## MgO6Si2Zn (R3), ε = -3.6% along [11-20], all other strain components zero
HSE06 results
calculated E_gap: 7.0 eV

## 2H-tungsten diselenide
LDA (VWN) results
calculated E_gap: 0.9 eV
expt.: band gap 1.2 eV (2H)

## Mo3S12W (Pm)
HSE06@PBE results
calculated E_gap: 1.6 eV

## Zr3Ge3N8 (R3)
r²SCAN results
calculated E_gap: 1.5 eV

## trigonal LN
GLLB-SC results
calculated E_gap: 6.0 eV
expt.: band gap 4.19 eV (ultraviolet reflectivity)

## orthorhombic CaCl2 (Pnnm), +2% biaxial strain in the (100) plane
GW (G0W0@PBEsol) results
calculated E_gap: 8.2 eV
expt.: unstrained CaCl2 (Pnnm): band gap 10.5 eV (single crystal, XPS and quantum yield)

## BaCaTi2O6 (Pmm2)
PBEsol results
calculated E_gap: 2.1 eV

## CaO6PbTiZr (Amm2)
PBEsol results
calculated E_gap: 2.6 eV

## LaYO3 (P-3m1)
PBE0@PBE results
calculated E_gap: 6.5 eV

## MoS4W, free-standing 2D crystal, in-plane uniaxial ε = -1.5%, ⊥ shortest lattice translation
LDA results
calculated E_gap: 1.8 eV

## B5GaN5P (P3m1)
PBE results
calculated E_gap: 0.0 eV

## I2O5 (P21/c), +3% biaxial strain in the (010) plane, other dimensions held
HSE06@PBE results
calculated E_gap: 4.0 eV

## GeMg2O6Si (R3)
HSE06@PBE results
calculated E_gap: 6.5 eV

## cubic perovskite YAlO3 (Pm-3m)
PBE+rVV10L results
calculated E_gap: 2.8 eV

## HfZr2TiO8 (Pm)
PBE results
calculated E_gap: 3.1 eV

## AlBiO6Sc2 (R3)
PBEsol results
calculated E_gap: 2.5 eV

## orthorhombic zinc germanium nitride
LDA results
calculated E_gap: 2.2 eV
expt.: band gap 3.3 eV (orthorhombic)

## AgAuSn8 (C222)
r²SCAN results
calculated E_gap: 0.0 eV

## Ge2O6SnTi (P4mm)
PBEsol results
calculated E_gap: 1.1 eV

## YbGePI (R3m)
r²SCAN+rVV10 results
remark: 4f levels left out
calculated E_gap: 1.0 eV

## Ba2O6SnTi (Amm2), +1.5% uniaxial deformation along [001]
GW (G0W0@PBE) results
calculated E_gap: 3.8 eV

## Cd4HfO8Sn (P2/m), external pressure of 7.5 GPa
HSE06@PBE results
calculated E_gap: 2.6 eV

## As2Se3 (arsenic selenide), free-standing 2D crystal
HSE06+D3(BJ) results
calculated E_gap: 1.3 eV

## BaNaP6 (Cm), [001]–[010] shear strain: +2.25%
LDA results
calculated E_gap: 0.0 eV